Computed values

According to rev-vdW-DF2, trigonal MoSn₄S₈Se₂ in P3m1 has an E_f of -0.46 eV per atom. According to HSE, tetragonal MgCoSn intermetallic in P4/nmm (remark: doubtful) has a volume per atom of 19.4 Å³ per atom. At the MACE-MPA-0 (machine-learned potential) level, monoclinic La₅Nb₂O₁₂ (lanthanum niobium oxide) in C2/m shows an E_f of -3.41 eV per atom. At the r²SCAN level, orthorhombic TaSi₂ (tantalum silicide) in Cmcm (cell parameters taken from ZrSi₂) shows a mean nearest-neighbor separation of 2.606 Å and a mean distance d_avg of the 10 nearest atoms from the Ta site of 2.815 Å. At the LDA level, Ti2Sn in P63/mmc (-1.2% biaxial strain in the (10-10) plane) shows an electronic DOS in a window of about ±0.2 eV centered on the Fermi energy of 0.559 states/eV per atom, an E_strained − E_unstrained of 3.863 meV atom⁻¹ and a half-trace of the in-plane stress tensor (compression negative) of -3.033 GPa. At the MACE-MPA-0 (machine-learned potential) level, tetragonal Sc₄Ga₂O (scandium gallium oxide) in I4/mmm shows a polycrystalline shear modulus in the Voigt-Reuss-Hill approximation of 37.76 GPa, a polycrystalline Young's modulus (Hill) of 97.92 GPa, an elastic tensor component C11 of 151.6 GPa, an elastic tensor component C12 of 56.98 GPa, an elastic tensor component C13 of 44.57 GPa and an elastic tensor component C33 of 130.3 GPa. Measurements on Ni2MnGa (martensite) at ambient pressure find a magnetic anisotropy constant of 0.117 MJ/m³ (single crystal, uniaxial constant Ku, martensite phase). Measurements on Ni2MnGa (phase not stated) at ambient pressure find an ordered moment of 2.8 μB (for Mn, 100 K, polarised neutron diffraction). According to LDA, tetragonal Ni₂MnGa intermetallic in I4/mmm (at p = 15 GPa) has an electronic DOS in a window of about ±0.2 eV centered on the Fermi energy of 0.720 states/eV per atom, a Fermi-surface average of v_F of 2.781 10⁵ m/s, a spin polarization near E_F of -27.99 %, a highest spin moment of any atom of 2.749 Bohr magnetons, a MCA energy (positive for easy-axis anisotropy) of -0.196 meV atom⁻¹ and a MAE per unit volume (positive for easy-axis anisotropy) of -2.990 MJ/m³. At the GGA-PBEsol level, orthorhombic BaSr₂FeO₅ (barium strontium iron oxide) in Immm (FM spin arrangement) shows an E_f of -2.41 eV per atom. According to EAM (force field), cubic CoAgAl₂ intermetallic in Fm3̄m (at p = 5 GPa) has a volume per atom of 14.5 Å³ per atom. At the LDA level, cubic Cr₇Ni intermetallic in Im3̄m shows an electronic DOS in a window of about ±0.2 eV centered on the Fermi energy of 1.125 states/eV per atom and a highest spin moment of any atom of 0.000 Bohr magnetons. According to PET-OMat-S+D3(BJ) (machine-learned potential), trigonal AlGaWO₆ (aluminum gallium tungsten oxide) in P3̄1c has a min. optical phonon freq. at Γ (imag. as negative) of 74.97 cm⁻¹. According to GGA-PBEsol, rhombohedral NbCo₃Si₄ (niobium cobalt silicide) in R3 has a volume per atom of 12.1 Å³ per atom. When TiTe (P63/mmc) is measured, the volume is 20.34 Å³/atom (diffraction). According to OFR2, hexagonal TiTe (titanium telluride) in P6̄m2 has a volume per atom of 20.8 Å³ per atom. At the r²SCAN level, tetragonal Hf₂Cu₂AlSiAs₂ in P4̄m2 shows an electronic DOS in a window of about ±0.2 eV centered on the Fermi energy of 0.220 states/eV per atom, a polycrystalline shear modulus in the Voigt-Reuss-Hill approximation of 73.00 GPa, a polycrystalline Young's modulus (Hill) of 184.3 GPa, an elastic tensor component C11 of 236.1 GPa, an elastic tensor component C12 of 105.5 GPa and an elastic tensor component C13 of 87.14 GPa. At the HISS level, tetragonal Ba₂Au₄InSi₃ (barium gold indium silicide) in P4̄m2 shows an electronic DOS in a window of about ±0.2 eV centered on the Fermi energy of 0.364 states/eV per atom. According to r²SCAN, triclinic AgHg₂InSe₄ (silver mercury indium selenide) in P1 has an E_f of -0.38 eV per atom. At the GGA-PBEsol level, rhombohedral HgGa₄As₄S in R3m (under biaxial strain of -1.2% in the (101̄0) plane) shows an E_strained − E_unstrained of 3.077 meV atom⁻¹ and a half-trace of the in-plane stress tensor (compression negative) of -1.692 GPa. At the vdW-DF-cx level, cubic Ta₇Pd intermetallic in Pm3̄ shows an electronic DOS in a window of about ±0.2 eV centered on the Fermi energy of 1.160 states/eV per atom. According to HSE, trigonal HgZn₃S₄ (mercury zinc sulfide) in P3m1 (+2% equibiaxial strain in (0001), other strain components zero) has a CBM effective mass of 0.17 m_0. According to SevenNet-0+D3(BJ) (machine-learned potential), monoclinic Si₂H₂Cl₄ in P2₁/c (at p = 3 GPa) has a min. optical phonon freq. at Γ (imag. as negative) of 38.91 cm⁻¹. According to WC, monoclinic Ba₃Ga₄Ge₂ (barium gallium germanide) in C2/m (under biaxial strain of +1.5% in the (001) plane) has an electronic DOS in a window of about ±0.2 eV centered on the Fermi energy of 0.421 states/eV per atom. At the GGA-PBEsol level, orthorhombic TiAlO₃ (titanium aluminum oxide) in Pnma (-3% axial strain in the [010] direction) shows a volume per atom of 8.8 Å³ per atom. According to WC+SOC, monoclinic Pd₂Cu₂Sn intermetallic in C2/m has an electronic DOS in a window of about ±0.2 eV centered on the Fermi energy of 0.399 states/eV per atom. At the sX-LDA level, monoclinic BaOCl in C2/m shows a calculated E_g^dir of 3.488 eV.